Computed values

Formula & Space group & Case & Theory & Remark & Result & measured \\
\hline
InGa4AlN6 & P3m1 & - & GFN1-xTB (tight binding) & - & lowest zone-centre optic mode frequency (negative when imaginary) 45.05 cm^-1 & - \\
GeTe & P6$_3$/mmc, no. 194 & - & DFT-r2SCAN & - & mass density 6.107 g cm⁻³; ⟨d$_{NN}$⟩ 3.011 angstrom; lattice parameter a 4.158 angstrom; unit-cell parameter c 7.272 angstrom; average nearest-neighbor distance at the 6-coordinate Ge site 3.011 angstrom & GeTe (R3m): density 6.14 g/cm³ \\
WAlO$_4$ & C2/m, no. 12 & ε$_{biax}$ = -1% in the (001) plane & DFT-HSE06 & - & average volume per atom 9.7 Å3/atom & unstrained WAlO4 (C2/m): volume 9.78 Å³/atom (diffraction) \\
Ti2LiSb3 & P-4m2 & - & LDA (VWN) & - & electronic DOS in a window of about ±0.2 eV centered on the Fermi energy 0.748 states/eV per atom & - \\
Ge$_3$Si$_7$ & R3m, no. 160 & - & r²SCAN-L & - & heat of formation 0.02 eV/atom & - \\
Ca$_2$InSn & P4/mmm, no. 123 & - & PET-OMat-S (machine-learned potential) & without LO-TO splitting & ω$_{max}$(Γ) 198 cm^-1 & - \\
FeCuN & P4/nmm, no. 129 & pressurized to 12 GPa & CHGNet 0.3.0 (machine-learned potential) & - & lowest zone-centre optic mode frequency (negative when imaginary) -49.11 cm^-1 & - \\
Fe$_7$Al$_2$ & P$\bar{3}$m1, no. 164 & - & PBEsol+SOC & - & electronic DOS in a window of about ±0.2 eV centered on the Fermi energy 0.898 states/eV per atom; max. atomic spin moment m$_s$ 2.268 μ_B; largest orbital moment magnitude on any atom 0.062 μ_B & - \\